Computed values

With rev-vdW-DF2, we obtain for Bi2MgTe4 in No. 166 a ρ of 6.94 g/cm^3 and an E_compound − E_competing phases of 4 meV per atom.
With DFT-r2SCAN, we obtain for cubic perovskite SrCrO3 a largest atom-resolved magnetic moment of 1.59 μ_B, a volume magnetization μ_0M of 0.00 T, a magnitude of the spin polarisation P at the Fermi energy of 0.00 % and a ferromagnetic stabilization energy relative to the lowest competing magnetic order of -79 meV per magnetic atom. When SrCrO3 (tetragonal perovskite, P4/mmm) is measured, the ordered moment is 0.8 μB (for Cr, minority tetragonal phase).
With DFT-r2SCAN, we obtain for Bi4B6O15 in No. 15 a ΔE_f of -2.12 eV/atom.
Calculations on Al2Sn2O7 in C2/c with DFT-r2SCAN yield a ΔE_f of -2.37 eV/atom.
Calculations on Cu12(NO4)(PO4)3 in P3m1 with r2SCANh yield a net spin moment of 0.00 μ_B/atom.
Calculations on Ba3OsN3 in P63/m with r2SCAN+rVV10 yield a calculated band gap of 0.40 eV.
Calculations on CrPt2 in No. 123 with DFT-r2SCAN yield a largest atom-resolved magnetic moment of 3.20 μ_B, a volume magnetization μ_0M of 0.00 T, a magnitude of the spin polarisation P at the Fermi energy of 0.00 % and a ferromagnetic stabilization energy relative to the lowest competing magnetic order of -278 meV per magnetic atom.
Calculations on Ga3O3N in No. 166 with an optimally tuned hybrid (PBE-based) yield a short-range HFX fraction α_SR (tuned) of 22.9 % and a WF spread Ω for the orbital used to tune the hybrid of 1.68 Å².
Calculations on F_i in MoNiP2 in No. 194 with DFT-r2SCAN yield a F–host binding energy for a single guest atom of -0.49 eV, a partial atomic volume of a single added F atom of 10.0 Å^3 and a change in the cell's net magnetic moment due to a single fluorine interstitial of 0.00 μ_B.
With DFT-r2SCAN, we obtain for NZP-type RbZr2(AsO4)3 a STH level depth of 2.54 eV and a hole self-trapping energy of 0.888 eV.
With DFT-r2SCAN, we obtain for monoclinic TaNi3 a ρ of 12.36 g/cm^3, an E_compound − E_competing phases of -71 meV per atom, a cohesive energy of the solid of 5.82 eV/atom and a DOS(E_F) of 0.43 per eV per atom.
Calculations on the (100) surface of ordered Cd0.2Zn0.8Te in No. 82 with DFT-r2SCAN yield a specific surface energy of 0.39 J m⁻².
With DFT-r2SCAN, we obtain for Va_Fe[0] in FeIr in No. 221 a net magnetic moment of the vacancy supercell relative to the pristine supercell of 4.86 μ_B.
Calculations on Na2Mo3Te3O16 in No. 5 with r2SCAN+rVV10 yield a K_0 of 44 GPa.
With DFT-r2SCAN, we obtain for the (10-14) surface of Y7Pd8PtBi8 in No. 160 a specific surface energy of 0.97 J m⁻².
Calculations on the (116) surface of Ta2Ru in No. 139 with DFT-r2SCAN yield a work function φ of 4.01 eV.
With an optimally tuned hybrid (PBE-based), we obtain for Zn2Ga2O5 in R3m a short-range HFX fraction α_SR (tuned) of 27.2 % and a WF spread Ω for the orbital used to tune the hybrid of 0.99 Å².
With derived from r2SCAN, and from the RPA on the lowest face (on RPBE's orbitals, with r2SCAN's relaxation), we obtain for ScCu4Al in No. 65 a product of shear modulus and interatomic spacing divided by the surface energy in the random phase approximation of 8.3.
With DFT-HSE06, we obtain for MnZr15O32 in P1 a calculated band gap of 2.87 eV.
With DFT-r2SCAN, we obtain for the (11-20) surface of Ni2TiSi in No. 194 (treated as non-magnetic) a specific surface energy of 2.45 J m⁻².
Calculations on LuBiS3 in No. 161 with DFT-r2SCAN yield a ΔE_f of -1.35 eV/atom.
Calculations on MgCd2Se3 in No. 44 with r2SCAN+rVV10 yield a net spin moment of 0.00 μ_B/atom.
Calculations on the (114) surface of Sc3Cu4Si4 in No. 71 with DFT-r2SCAN yield a specific surface energy of 1.72 J m⁻².
Calculations on Nb2Pd in Fmmm with DFT-r2SCAN yield an atomic volume of 16.8 Å³ per atom.
With r2SCAN+rVV10, we obtain for the (011) surface of Hf3ZnN in No. 63 a work function φ of 3.82 eV.
Calculations on DyPaO4 in No. 123 with DFT-HSE06 (remark: 4f levels left out) yield a calculated band gap of 4.03 eV.
Calculations on MgAl2GeN4 in No. 121 with the study of doping limits (r2SCAN, against HSE06's band edges) yield a CBM energy minus n-type Fermi-level pinning energy of 1.66 eV, a p-type doping limit relative to the valence band maximum of 2.07 eV and a min(n-type doping limit below CBM, p-type doping limit above VBM) of 1.66 eV.
With DFT-HSE06, we obtain for Cd2ZnSe3 in No. 44 a calculated band gap of 1.65 eV. In experiments on Cd2ZnSe3 (alloy, P63mc), the band gap is 1.99 eV (295 K, photoluminescence).
Calculations on Ag7Cu(P2O7)4 in No. 5 with HSE06, on the structure from r2SCAN, of the electrons alone, at long wavelengths yield a n of 2.080 and a Δn of 0.694.
Calculations on Tl3BO3 in No. 176 with DFT-r2SCAN yield a net spin moment of 0.00 μ_B/atom.
Calculations on Cu3TaSe3S in No. 160 with DD-RSH-CAM with spin-orbit coupling yield a calculated energy by which the lowest direct gap exceeds the band gap with the DD-RSH-CAM functional of 0.66 eV.
Calculations on ScZr3 in No. 194 with RPBE yield a RPBE ΔE_ads(*H) of -0.976 eV.